Simulation summary

1. Be2CuGaS4 in I-42m, no. 121: phonons at Γ and the response to a field (r2SCAN) static permittivity, as AMSET was given it 8.4, polar phonon's effective energy 56 meV
2. Pd6CuTe in C2/m: r2SCAN width of the hyperbolic range of photon energy 0.00 eV, chroma C* 6, lightness L* 83, redness a* 0.00, yellowness b* 6, least plasma energy over polarisations 3.14 eV
3. AgO4Se in C2/c, no. 15: r2SCAN bulk modulus 21 GPa
4. KTe2Y in R-3m, no. 166: r2SCAN+rVV10 volume 35.0 Å³ per atom
5. GeMgNi in Pnma, no. 62: r2SCAN plasma energy in r2SCAN 4.62 eV, Drude lifetime of the electrons at 300 K 12.8 fs, rise of the phonon-limited resistivity with temperature at 300 K 0.362 % per K, ratio of the highest to the lowest resistivity by direction 2.49, phonon-limited resistivity at 300 K along the best direction 12.76 μΩ cm
6. MnCo2Al4 in R-3m: r2SCAN volume 13.2 Å³ per atom
7. ordered ZnTe0.2Se0.8 in I-4, no. 82: r2SCAN+rVV10 density 5.45 g/cm³, energy above competing phases 10 meV/atom, cohesive energy 2.93 eV/atom
8. Ge2Li4N6Sr3 in C2/m, no. 12: r2SCANh magnetic moment 0.00 μB per atom
9. Al2SiTe in I-42d, no. 122: phonons at Γ and the response to a field (r2SCAN) static permittivity, as AMSET was given it 12.0, polar phonon's effective energy 37 meV
10. Al3Si in Pm-3m: r2SCAN+rVV10 magnetic moment 0.00 μB per atom
11. F3KZn in Pm-3m, no. 221, temperature: 300: Boltzmann equation in PET-MAD, on a structure that the potential relaxed and DFT didn't mean lattice thermal conductivity at 300 K by the Boltzmann equation in a learned potential 3.46 W/(m K), lattice thermal conductivity in its best direction at 300 K by the Boltzmann equation in a learned potential 3.46 W/(m K), lattice thermal conductivity in its worst direction at 300 K by the Boltzmann equation in a learned potential 3.46 W/(m K), ratio of the best direction's lattice thermal conductivity to the worst's at 300 K by the Boltzmann equation in a learned potential 1.00, mean lattice thermal conductivity with one isotope of each element at 300 K by the Boltzmann equation in a learned potential 3.47 W/(m K), mean width of the phonons, as a share of their frequency, at 300 K by the Boltzmann equation in a learned potential 6.00 %; vs experimental value: thermal conductivity 5.5 W/(m K) (295 K)
12. CrLa3S7Zn in P63, no. 173: HSE06 calculated band gap 2.01 eV